| formula | space group | case | experiment | method | calculated Eg^dir [eV] |
|---|---|---|---|---|---|
| Zn3S2Te | I-4m2 | - | - | HSEsol | 1.948 |
| BaZrPb2O7 | Imma | - | - | HSE06@PBE | 1.682 |
| Al2PAs | R3m | at 8 GPa | - | HSE06@PBE | 2.929 |
| Hf2S3Se | - | sheet | - | PBE+SOC | 0.797 |
| Al4TeSeS2 | P3m1 | - | - | PBE+D3(BJ) | 1.051 |
| SnSe | - | two-dimensional (2D) nanosheet, strained +4.8% along both in-plane axes | - | DFT-PBEsol | 1.272 |
| mullite-type Bi2Al4O9 | - | applied [001]–[010] shear of +6.75% | - | PBE+D3 | 2.708 |
| InGa7Se8 | P3m1 | +3.6% shear strain between [1-100] and [0001] | - | RPBE+D3 | 0.921 |
| TiO2-II | Pbcn | - | TiO2 (anatase, I41/amd): smallest direct gap = 3.5 eV | B3LYP | 4.335 |
| AlB3N4 | Imm2 | at p = 1.5 GPa | - | r2SCAN+D4 | 3.265 |
| In2GaAl3N6 | P31m | uniaxially strained by -1.2% along [0001] | - | RPBE | 1.668 |
| Sc2InGaO6 | R3 | (0001) plane strained biaxially by +0.5% | - | DFT (LDA) | 3.284 |
| ordered In0.75Ga0.25As | R3m | (0001) plane strained biaxially by +1.6% | unstrained In0.75Ga0.25As (alloy, F-43m): band gap = 0.57 eV (13 K, photoluminescence) | DFT-HSE06 | 0.315 |
| GeSe | - | two-dimensional (2D) nanosheet | - | DFT-HSE06 | 1.264 |
| InAlAsP | Pmm2 | - | - | PBE0@PBE | 2.189 |
| CdHgZnS3 | P3m1 | - | - | PBE0@PBE | 2.079 |